K2SeBr6 in Fm-3m by DFT-LDA -> atomic volume 29.0 Å³/atom [measured: volume = 30.91 Å³/atom (diffraction)]
trigonal WMoAl10 in P312, no. 149, at a pressure of 4 GPa by DFT (r2SCAN) -> lattice parameter a 4.819 Å, cell length c 8.757 Å, D_calc 5.183 g/cm3, mean NN distance 2.712 Å, smallest first-neighbour distance of tungsten 2.712 Å, first-shell W bond distance (max.) 2.782 Å
rhombohedral Cs3LuH3Br3 in R3m, no. 160, at a pressure of 1 GPa by DFT (PBEsol) -> electron effective mass 1.53 m_0
trigonal PbGe5C6 in P3m1, no. 156 by GFN1-xTB (tight binding) -> C13 69.09 GPa, C33 328.0 GPa, C44 79.40 GPa, ν (Hill average) 0.240, speed of sound (longitudinal, polycrystalline) 6.414 km s⁻¹, polycrystalline shear wave velocity 3.753 km s⁻¹
orthorhombic AgCuAs2S2 in Pmn2_1, no. 31 by DFT (PBE) -> lattice parameter a 3.893 Å, b lattice parameter 11.88 Å, cell length c 5.706 Å, D_calc 4.848 g/cm3, mean NN distance 2.329 Å, smallest first-neighbour distance of copper 2.334 Å
MgZnPI, ultrathin sheet by MACE-MPA-0+D3(BJ) (machine-learned potential) (remark: without LO-TO splitting) -> highest optical phonon frequency at Γ 381 cm-1
CoNiF4 in P21/c, -2.25% uniaxial strain along [010] by DFT (PBEsol) -> atomic volume 11.0 Å³/atom
orthorhombic PbAs2S4 in Pnma, no. 62, -2.25% [001] uniaxial strain, lateral dimensions fixed by HSE06@PBE -> calculated bandgap energy 1.32 eV